At the derived from G0W0@HSE06 level, boron oxide-I shows a G₀W₀ quasiparticle gap opening relative to HSE06 of 2.32 eV.

At the DFT-PBEsol level, Ti6InBi (space group Amm2) shows a ρ_calc of 7.12 g/cc and a density of states at the Fermi level of 0.82 per eV per atom.

At the DFT-r2SCAN level, the half-Heusler PdYSb(100) surface (space group F4̄3m, no. 216) shows an E_vac − E_VBM of 3.6 eV.

According to PBEsol+DMFT at 600 K with a fixed double counting, L12 FeNi3 (space group Pm-3m) has a magnetic-ion contribution to the states at the poorer edge of the DMFT gap (0 if there is no gap or a wide band sets it) of 0.00 % and a mean long-time local moment on iron in dynamical mean-field theory of 2.56 μB.

According to PBEsol+DMFT at 600 K with a fixed double counting, paramagnetic, MnAl4 (space group I4/m) has a theoretical paramagnetic-phase band gap from dynamical mean-field theory of 0.0 eV, an equal-time local moment from DMFT of 2.557 μB and a long-lived local magnetic moment (DMFT) of 1.88 μB.

According to MS2, AlBe₄Pt (space group F4̄3m, no. 216) has a ρ_calc of 7.30 g/cc and a density of states at the Fermi level of 0.16 per eV per atom.

At the PBEsol+DMFT at 600 K with a fixed double counting level, Cd₄Rh (space group Im3̄m, no. 229) (double counting: fixed, kelvin: 600) shows a magnetic-ion contribution to the states at the poorer edge of the DMFT gap (0 if there is no gap or a wide band sets it) of 0.00 %.

At the r2SCAN with independent particles and HSE06's gap level, breyite (CaSiO3) (space group P-1) (gap: HSE06, wavelength: 589, thickness: 500) shows a spread of the absorption onset energy E_onset between polarisations of 0.11 eV, a linear absorption coefficient at a wavelength of 589 nm of 0.00 per μm, a maximum theoretical power conversion efficiency (PCE) of a solar absorber layer 500 nm thick of 0.0 %, a high-frequency dielectric constant ε∞ in the independent-particle approximation of 2.73 and a constringence of 68.7.

At the DFT-r2SCAN level, FeScGe (space group P6̄2m, no. 189) shows a highest magnetic moment on any atom of 2.79 μB, a net magnetization of 0.00 T, a spin polarization ratio at the Fermi energy (absolute value) of 0.00 % and an energy change from FM to the most stable non-FM ordering of -9 meV per magnetic atom. As measured, it has an ordered moment of 0.53 μB (hexagonal Fe2P-type, single crystal, for Fe, 4 K, single-crystal neutron diffraction).

According to r2SCAN+rVV10, GaZn₂Ti₃ (space group P4/mmm, no. 123) has a ρ_calc of 6.24 g/cc, an energy relative to competing phases of 32 meV per atom, a cohesive energy of 3.88 eV/atom and a density of states at the Fermi level of 0.41 per eV per atom.

According to DFT-HSE06, calcium lanthanum sulfide (space group I4̄2d, no. 122) has a theoretical lowest direct bandgap of 3.07 eV, a ρ_calc of 4.53 g/cc and an energy relative to competing phases of 14 meV per atom. In experiments on CaLa2S4 (I-43d), the density is 4.524 g/cm³. In experiments on CaLa2S4 (Th3P4 type, I-43d), the band gap is 2.7 eV (powder).

At the DFT-r2SCAN level, Co₄Fe₅Ge (space group R3̄m, no. 166) shows a cell volume per atom of 11 Å^3/atom.

According to r2SCAN fit to orders, Monte Carlo, MnNbP (space group Pnma, no. 62) (transition: Néel) (remark: from a model that lacks a coupling along its rows) has an antiferromagnetic ordering temperature T_N by total-energy mapping of 736 K. As measured, it has a Néel temperature of 233 K.

At the DFT-r2SCAN level, Cr₂BaAs₂ (space group I4/mmm, no. 139) shows a highest magnetic moment on any atom of 3.17 μB, a net magnetization of 0.00 T, a spin polarization ratio at the Fermi energy (absolute value) of 0.00 % and an energy change from FM to the most stable non-FM ordering of -134 meV per magnetic atom. Experiment gives it an ordered moment of 1.88 μB (ThCr2Si2 type tetragonal, for Cr, 2 K, powder neutron diffraction).

According to DFT-r2SCAN, AlMoHf (space group Amm2, no. 38) has a cell volume per atom of 17 Å^3/atom.

According to DFT-r2SCAN, Cu₂La₄O (space group I4/mmm, no. 139) has an E_form of -0.9 eV/atom.

At the DFT-r2SCAN level, Cd₂OTe (space group I4̄2d, no. 122) shows a cell volume per atom of 24 Å^3/atom.

According to r2SCAN+U, MoO₅P (space group Cc, no. 9) has a cell volume per atom of 12 Å^3/atom. When it is measured, the volume is 12.23 Å³/atom (300 K, diffraction).

According to DFT-r2SCAN, Sr₂BaSb₂O₈ (space group R3̄m, no. 166) has a cell volume per atom of 16 Å^3/atom.

According to DFT-r2SCAN, Mn2Ir (space group Cmcm) has a highest magnetic moment on any atom of 3.68 μB, a net magnetization of 0.00 T, a spin polarization ratio at the Fermi energy (absolute value) of 0.00 % and an energy change from FM to the most stable non-FM ordering of -331 meV per magnetic atom.

At the r2SCAN+rVV10 level, HfCa₆O₈ (space group Fm3̄m, no. 225) shows a theoretical lowest direct bandgap of 4.67 eV.

At the DFT-HSE06 level, alpha-arsenic telluride shows a theoretical lowest direct bandgap of 0.88 eV. In experiments on it, the band gap is 1.0 eV (298 K).

At the DFT-r2SCAN level, Co2Al (space group P-3m1) shows an elastic shear modulus of 107.6 GPa and an E of 268 GPa.

According to diffusion Monte Carlo on cohesion (with LDA's fixed nodes, against r2SCAN+rVV10), antifluorite potassium sulfide has a cohesive energy correction ΔE_coh from diffusion quantum Monte Carlo of -0.05 eV/atom.

At the DFT-r2SCAN level, the ordered MgSn₀.₅Ge₀.₅N₂(211) surface (space group I4̄2m, no. 121) (remark: may be polar) shows a surface formation energy of 2.0 J/m2.

According to DFT-HSE06, Sb6O13 (space group Imm2) has a theoretical VBM–CBM gap of 3.3 eV.

At the r2SCAN+rVV10 level, Sn₂Al₂Ca₂O₉ (space group Pbcn, no. 60) shows an E_form of -2.8 eV/atom.

At the DFT-r2SCAN level, the (01-11) surface of Mg2Rh3Bi (space group P-3m1) shows an E_vac − EF of 4.1 eV.

At the DFT-r2SCAN level, V2Ru3In (space group P4/mmm) shows an elastic shear modulus of 91 GPa and an E of 239 GPa.

According to DFT-r2SCAN, NiLaAs₂ (space group I4̄m2, no. 119) has a ρ_calc of 7.03 g/cc, an energy relative to competing phases of 42 meV per atom, a cohesive energy of 4.61 eV/atom and a density of states at the Fermi level of 0.41 per eV per atom.

According to DFT-r2SCAN, Cs2NaAl3F12 (space group R-3m) has a theoretical VBM–CBM gap of 8.2 eV.

At the r2SCAN+rVV10 level, Tb4AlTe3 (space group P2/c) shows an E_form of -1.3 eV/atom.